In experiments on Y2O3 (Ia-3), the volume is 14.87 Å³/atom (diffraction). According to r2SCAN, cubic Y2O3 has a volume per atom of 14.9 A^3/atom. In experiments on MoVO5 (P4/n), the volume is 13.30 Å³/atom (diffraction). At the revPBE+D3 level, tetragonal MoVO5 [P4/n, No. 85] (remark: D3 may have made this false) shows a volume per atom of 13.3 A^3/atom. According to r2SCAN, Cu2MnAl Heusler alloy [Fm-3m] has an energy required to separate the solid into free neutral atoms of 3.88 eV atom⁻¹. According to r2SCAN, corrected for spin-orbit coupling, trirutile Ta2NiO6 has a formation energy from the elements of -2.69 eV atom⁻¹. Experiment gives Ca2N (R-3m) a volume of 24.02 Å³/atom (298 K, diffraction). At the PBE level, Ca2N [R-3m] shows a volume per atom of 24.1 A^3/atom. According to r2SCAN+D4, titanite-type CaSi2O5 [C2/c] has an elastic modulus C33 of 387 GPa, an elastic modulus C44 of 26.6 GPa and an elastic modulus C66 of 97.8 GPa. According to RPBE, 1T-PtS2 [P-3m1, No. 164] (remark: it relaxed far from the starting structure; the highest polar mode's) has a transverse optical phonon frequency at the Γ point of 313 1/cm. According to PBE0, danburite (CaSi2B2O8) has a theoretical Eg of 8.41 eV. According to revPBE, gamma-Ge3N4 has a volume per atom of 10.4 A^3/atom. As measured, Ni2MnSn (Fm-3m) has a formation enthalpy of -119 kJ/mol (give or take 0.03, by high-temperature direct reaction calorimetry). At the revPBE level, Heusler Ni2MnSn [Fm-3m] shows a formation energy from the elements of -0.17 eV atom⁻¹. At the HSEsol level, argyrodite-type Ag7AsS6 shows a theoretical minimum vertical gap between the valence and conduction bands of 1.50 eV. In the lab, Ru2Gd (P63/mmc) shows a saturation moment per atom of 2.12 μB (C14). At the r2SCAN+D3 level, MgZn2-type Ru2Gd shows a magnetic moment per atom of 2.12 Bohr magnetons per atom. Experiment gives Pt2Gd (Fd-3m) a = 7.637 Å (MgCu2 type). According to r2SCAN, C15 Pt2Gd has an a of 7.676 Å. Measurements on LiMgPO4 (Pnma) find a volume of 10.05 Å³/atom (diffraction). According to r2SCAN, LiMgPO4 [Pnma] has a volume per atom of 10.0 A^3/atom. Experimentally, AlO2H (Pnma) has a bulk modulus of 145.3 GPa (ultrasonics by Haussühl). According to PET-OMAD, Reuss's bound at 300 K, on a structure that the potential relaxed and DFT didn't, diaspore (AlO2H) has a bulk modulus B0 of 151 GPa. Experimentally, VCsO3 (Pbcm) has a volume of 19.11 Å³/atom (diffraction). According to LAK, orthorhombic VCsO3 [Pbcm, No. 57] has a volume per atom of 19.3 A^3/atom.